Computed values

1. B1 LiCl, using the r²SCAN-relaxed structure: HSE06 with spin-orbit coupling calculated Eg (direct) 7.74 eV [measured: band gap = 9.5 eV (NaCl structure, approximate value)]
2. Ni2NbAl [Fm-3m]: r²SCAN0 lattice parameter a 5.911 angstrom [measured: a = 5.97 Å]